Computed values

We ran M05 on ThNBr [No. 129] (biaxial ε_∥ = -1%, (001) plane) and found that its theoretical min. direct gap is 5.132 eV. We ran hybrid DFT (HSE06) on Ti2AuAg3 [No. 99] (remark: doubtful: it includes the strain energy of another functional's geometry) and found that its E_form is -0.1 eV/atom. We ran DFT (r2SCAN) on Rb4AuCl3 [No. 65] (lattice fixed to that of Rb4AuBr3) and found that its average nearest-neighbour interatomic distance is 3.435 angstrom and its Cl-site bond length averaged over the 6 nearest neighbours is 3.447 angstrom. We ran GAM on CrSi2 [Fddd] (+2% biaxial strain in the (001) plane) and found that its total energy per atom referenced to zero strain is 14.23 meV/atom and its mean biaxial stress (tension positive) is 10.83 GPa. When otavite (CdCO3) is calculated with DFT-LDA, the average volume per atom is 11 Å³/atom. In the lab, it shows a volume of 11.39 Å³/atom (diffraction). When Zr4MoAl3 [No. 139] is calculated with PET-OMat-S (machine-learned potential), the Hill shear modulus is 31.84 GPa, the E_Hill is 87.19 GPa, the stiffness matrix element C11 is 165.6 GPa, the stiffness matrix element C12 is 60.07 GPa, the stiffness matrix element C13 is 108.6 GPa and the stiffness matrix element C33 is 114.4 GPa. When BaPtSn3 [No. 107] is calculated with SevenNet-0 (machine-learned potential), the E_form is -0.7 eV/atom. When ErAuCu4 [F-43m] (-1.2% biaxial strain in the (001) plane) is calculated with hybrid DFT (HSE06), the net spin moment is 0.6 Bohr magnetons per atom. We ran DFT (PBEsol) on Sc3TiCu4 [No. 123] and found that its isotropic aggregate V_S is 2.761 km s⁻¹ and its θ_D from elastic constants is 366.4 K. When Ti3CN2 [No. 8] is calculated with SOGGA11, the D(E) averaged from about 0.2 eV below to about 0.2 eV above E_F is 0.834 states/eV per atom. When ordered Sn0.5Ge0.5 [No. 53] (uniaxially strained by +2% along [010]) is calculated with DFT (PBEsol), the average volume per atom is 29 Å³/atom. We ran DFT (PBEsol) on Nb3Ta2Mo2 [No. 166] (lattice fixed to that of Nb3W2Mo2) and found that its D(E) averaged from about 0.2 eV below to about 0.2 eV above E_F is 0.855 states/eV per atom. When Ca2Pd3Zn [No. 166] is calculated with DFT (PBEsol), the average volume per atom is 18 Å³/atom. We ran hybrid DFT (HSE06) on tetragonal rutile VO2 (biaxial ε_∥ = +0.75%, (110) plane) and found that its maximum local spin moment is 0.896 μ_B, its total energy per atom referenced to zero strain is 2.297 meV/atom and its mean biaxial stress (tension positive) is 4.976 GPa. We ran DFT-LDA on Cd2Zn2STe2Se [Pm] and found that its average volume per atom is 27 Å³/atom. When SnGe5C2 [Cmm2] is calculated with DFT (r2SCAN), the average volume per atom is 18 Å³/atom.